antifluorite sodium selenide | G0W0 with the Bethe-Salpeter equation (from r2SCAN) | theoretical optical bandgap at the G0W0/BSE level 3.89 eV | lowest G₀W₀-BSE excitation energy at Q = 0 3.89 eV | theoretical Eb of the optical-gap exciton 0.33 eV
trigonal Cu2Co9O11 in P-3m1, no. 164 | r2SCAN+U | E_form -1.1 eV per atom
rhombohedral NaLa2NiO6 in R-3, no. 148 | r2SCAN+U | maximum local magnetic moment 0.17 μB | saturation magnetization 0.10 T | unsigned degree of spin polarisation at EF 100 % | energy by which FM order is favored over the best competing order 56 meV per magnetic atom
cubic Hg3Te2Cl2 in I2_13, no. 199 | r2SCAN meta-GGA | theoretical energy gap 2.3 eV [experiment: band gap 2.6 eV]
cubic CsRbMg2F6 in Fm-3m, no. 225 | r2SCAN meta-GGA | net magnetization 0.0 Bohr magnetons per atom
rhombohedral lithium iron(III) phosphate | r2SCAN+U | maximum local magnetic moment 4.06 μB | saturation magnetization 0.00 T | energy by which FM order is favored over the best competing order -12 meV per magnetic atom
rhombohedral Pb2LaClF6 in R3m, no. 160 | r2SCANh | theoretical minimum direct band gap 4.93 eV | D_calc 6.70 g/cc | energy above the convex hull of competing phases 57 meV/atom
monoclinic europium thiosilicate (Eu2SiS4) in P2_1/m, no. 11 | r2SCAN+U, with Eu²⁺ and U = 5 eV | r2SCAN+U energy of the lowest unoccupied 4f state 9.7 eV | r2SCAN+U energy of the highest occupied 4f state -0.4 eV
Sn2VWO6 in P1 | r2SCAN+rVV10 | D_calc 6.32 g/cc | energy above the convex hull of competing phases 73 meV/atom | E_coh 5.74 eV per atom
trigonal ZnMn4S5 in P3m1, no. 156 | r2SCAN+rVV10 | D_calc 3.57 g/cc | energy above the convex hull of competing phases 10 meV/atom | E_coh 4.16 eV per atom
SrHPO4 in P1 | r2SCAN+rVV10 | volume per atom 12 Å3/atom
CsMnSeS in Immm | r2SCAN meta-GGA | maximum local magnetic moment 3.46 μB | saturation magnetization 0.00 T